Sr2CuOsO6 (I4/m): theory against experiment

Curie-Weiss temperature
- calculated, DFT (r2SCAN): 78 K
- experiment: -40 K (from a Curie–Weiss fit)